According to r2SCAN meta-GGA, MgFeIr2 intermetallic (Fm-3m) has a max. atomic moment of 3.42 μB, a saturation magnetic polarisation Js of 0.87 T, a Fermi-level spin polarization magnitude of 51 % and a magnetic energy difference ΔE = E_other − EFM (lowest-energy other order) of 34 meV per magnetic atom.
At the r2SCAN meta-GGA level, the iron gallium oxide Fe3Ga5O12 (P-3m1) shows a max. atomic moment of 3.97 μB, a saturation magnetic polarisation Js of 0.00 T and a magnetic energy difference ΔE = E_other − EFM (lowest-energy other order) of -282 meV per magnetic atom.
According to r2SCAN meta-GGA, Mo2SiO6 (P21) has a max. atomic moment of 0.35 μB and a Fermi-level spin polarization magnitude of 13 %.
At the r2SCAN+rVV10 level, the chromium bismuth arsenide CrBi3As (P-1) shows a max. atomic moment of 3.11 μB, a saturation magnetic polarisation Js of 0.10 T, a Fermi-level spin polarization magnitude of 40 % and a magnetic energy difference ΔE = E_other − EFM (lowest-energy other order) of -37 meV per magnetic atom.
According to r2SCAN meta-GGA, the barium calcium ruthenium antimonide Ba2CaRuSb3 (P3m1) has a max. atomic moment of 0.26 μB, a saturation magnetic polarisation Js of 0.00 T, a Fermi-level spin polarization magnitude of 2 % and a magnetic energy difference ΔE = E_other − EFM (lowest-energy other order) of 18 meV per magnetic atom.
At the r2SCAN+rVV10 level, the titanium manganese gold phosphide TiMnAuP (Amm2) shows a max. atomic moment of 3.73 μB, a saturation magnetic polarisation Js of 0.00 T, a Fermi-level spin polarization magnitude of 0.00 % and a magnetic energy difference ΔE = E_other − EFM (lowest-energy other order) of -10 meV per magnetic atom.
According to r2SCAN meta-GGA, La3OsO7 (Cmcm) has a max. atomic moment of 1.36 μB, a saturation magnetic polarisation Js of 0.00 T and a magnetic energy difference ΔE = E_other − EFM (lowest-energy other order) of -62.6 meV per magnetic atom. In experiments on it, the ordered moment is 1.7 μB (orthorhombic ordered defect-fluorite variant, for Os, neutron powder diffraction).
At the r2SCAN meta-GGA level, the strontium titanium vanadium nitride Sr2TiVN4 (P4mm) shows a max. atomic moment of 0.65 μB, a saturation magnetic polarisation Js of 0.00 T and a magnetic energy difference ΔE = E_other − EFM (lowest-energy other order) of -44 meV per magnetic atom.
At the r2SCAN meta-GGA level, the zirconium rhenium silicide ZrReSi (P4/nmm) (remark: the magnetic order is undecided) shows a max. atomic moment of 0.20 μB, a saturation magnetic polarisation Js of 0.07 T, a Fermi-level spin polarization magnitude of 3 % and a magnetic energy difference ΔE = E_other − EFM (lowest-energy other order) of 3 meV per magnetic atom.
At the r2SCAN meta-GGA level, MgGaIrO5 (P-1) shows a max. atomic moment of 0.43 μB, a saturation magnetic polarisation Js of 0.00 T and a Fermi-level spin polarization magnitude of 31 %.
According to r2SCAN+rVV10, the niobium sulfide Nb2S5 (Cm) has a max. atomic moment of 0.41 μB, a saturation magnetic polarisation Js of 0.00 T, a Fermi-level spin polarization magnitude of 0.00 % and a magnetic energy difference ΔE = E_other − EFM (lowest-energy other order) of -12 meV per magnetic atom.
According to r2SCAN+rVV10, Cu2Mn2WTe6 (P-421m) has a max. atomic moment of 4.07 μB, a saturation magnetic polarisation Js of 0.00 T and a magnetic energy difference ΔE = E_other − EFM (lowest-energy other order) of -471 meV per magnetic atom.
According to r2SCAN+U, MnCrBO4 (Pnma) has a max. atomic moment of 4.20 μB, a saturation magnetic polarisation Js of 0.00 T and a magnetic energy difference ΔE = E_other − EFM (lowest-energy other order) of -24.4 meV per magnetic atom.
At the r2SCAN meta-GGA level, La4Fe3ZnSi4 (P-42m) (remark: the magnetic order is undecided) shows a max. atomic moment of 2.59 μB, a saturation magnetic polarisation Js of 0.07 T, a Fermi-level spin polarization magnitude of 17 % and a magnetic energy difference ΔE = E_other − EFM (lowest-energy other order) of -73.6 meV per magnetic atom.
At the r2SCAN+rVV10 level, the nickel zirconium telluride Ni2ZrTe3 (P21/m) (remark: the magnetic order is undecided) shows a max. atomic moment of 0.34 μB, a saturation magnetic polarisation Js of 0.06 T, a Fermi-level spin polarization magnitude of 44 % and a magnetic energy difference ΔE = E_other − EFM (lowest-energy other order) of 0.0 meV per magnetic atom.
At the r2SCAN meta-GGA level, VCrAl intermetallic (I4mm) shows a max. atomic moment of 2.07 μB and a saturation magnetic polarisation Js of 0.00 T.
At the r2SCAN+rVV10 level, the manganese hafnium selenide Mn2HfSe4 (P2/m) shows a max. atomic moment of 4.30 μB, a saturation magnetic polarisation Js of 0.00 T and a magnetic energy difference ΔE = E_other − EFM (lowest-energy other order) of -137 meV per magnetic atom.
At the r2SCAN+U level, paramontroseite VO2 (Pnma) shows a max. atomic moment of 0.80 μB, a saturation magnetic polarisation Js of 0.36 T and a magnetic energy difference ΔE = E_other − EFM (lowest-energy other order) of 8 meV per magnetic atom.
According to r2SCAN+U, MnGeO4 (I41md) has a max. atomic moment of 2.58 μB, a saturation magnetic polarisation Js of 0.00 T and a magnetic energy difference ΔE = E_other − EFM (lowest-energy other order) of -14 meV per magnetic atom.
According to r2SCAN meta-GGA, the thorium nitride ThN (P63/mmc) has a max. atomic moment of 0.13 μB, a saturation magnetic polarisation Js of 0.00 T, a Fermi-level spin polarization magnitude of 0.00 % and a magnetic energy difference ΔE = E_other − EFM (lowest-energy other order) of -29 meV per magnetic atom.
At the r2SCAN meta-GGA level, the titanium manganese germanide Ti4Mn2Ge5 (Ibam) shows a max. atomic moment of 2.97 μB, a saturation magnetic polarisation Js of 0.00 T, a Fermi-level spin polarization magnitude of 0.00 % and a magnetic energy difference ΔE = E_other − EFM (lowest-energy other order) of -60 meV per magnetic atom.
According to r2SCAN+rVV10, VSbP (Pmma) (remark: the magnetic order is undecided) has a max. atomic moment of 1.12 μB, a saturation magnetic polarisation Js of 0.00 T and a Fermi-level spin polarization magnitude of 0.00 %.
According to r2SCAN meta-GGA, the magnesium iridium oxide Mg3IrO5 (P-1) has a max. atomic moment of 0.46 μB, a saturation magnetic polarisation Js of 0.00 T and a magnetic energy difference ΔE = E_other − EFM (lowest-energy other order) of -20 meV per magnetic atom.
At the r2SCAN+rVV10 level, the nickel sulfide NiS2 (Pnnm) shows a max. atomic moment of 1.27 μB, a saturation magnetic polarisation Js of 0.00 T and a magnetic energy difference ΔE = E_other − EFM (lowest-energy other order) of -136 meV per magnetic atom. Measurements on NiS2 (phase not stated) find an ordered moment of 1.17 μB (for Ni, composite of 1.0 and 0.6 muB components, below weak-ferromagnetic transition, non-unique structure, neutron diffraction).
At the r2SCAN+U level, Cu15Fe3Sc16AlSnO38N (P3) (remark: the magnetic order is undecided) shows a max. atomic moment of 3.76 μB, a saturation magnetic polarisation Js of 0.06 T and a magnetic energy difference ΔE = E_other − EFM (lowest-energy other order) of -330.5 meV per magnetic atom.
At the r2SCAN meta-GGA level, the barium boride Ba3B2 (C2/m) shows a max. atomic moment of 0.05 μB, a saturation magnetic polarisation Js of 0.01 T and a Fermi-level spin polarization magnitude of 1 %.
At the r2SCAN meta-GGA level, Cr5Co11Ga8 intermetallic (P-42m) (remark: the magnetic order is undecided) shows a max. atomic moment of 2.66 μB, a saturation magnetic polarisation Js of 0.43 T and a Fermi-level spin polarization magnitude of 56 %.
According to r2SCANh, the calcium vanadium oxide CaVO2 (R-3m) has a max. atomic moment of 2.20 μB, a saturation magnetic polarisation Js of 0.00 T and a magnetic energy difference ΔE = E_other − EFM (lowest-energy other order) of -138 meV per magnetic atom.
At the r2SCAN meta-GGA level, the thulium scandium chromium silicide TmScCr4Si4 (P4/mmm) (remark: 4f moments left out) shows a max. atomic moment of 2.72 μB, a saturation magnetic polarisation Js of 0.00 T, a Fermi-level spin polarization magnitude of 0.00 % and a magnetic energy difference ΔE = E_other − EFM (lowest-energy other order) of -353 meV per magnetic atom.
According to r2SCAN+rVV10, the niobium iron cobalt antimonide Nb4Fe4CoSb4 (P-43m) has a max. atomic moment of 1.53 μB, a saturation magnetic polarisation Js of 0.15 T, a Fermi-level spin polarization magnitude of 62 % and a magnetic energy difference ΔE = E_other − EFM (lowest-energy other order) of 16 meV per magnetic atom.
According to GGA-PBEsol, the iron nitride Fe2N (Pbcn) has a max. atomic moment of 1.40 μB, a saturation magnetic polarisation Js of 0.00 T, a Fermi-level spin polarization magnitude of 0.00 % and a magnetic energy difference ΔE = E_other − EFM (lowest-energy other order) of -5 meV per magnetic atom. In experiments on it, the ordered moment is 0.06 μB (for Fe, average moment per Fe) and the saturation moment per atom is 0.033 μB (ζ).
According to r2SCAN+rVV10, Ru3Se5F2 (P21) has a max. atomic moment of 1.06 μB, a saturation magnetic polarisation Js of 0.00 T and a magnetic energy difference ΔE = E_other − EFM (lowest-energy other order) of -42 meV per magnetic atom.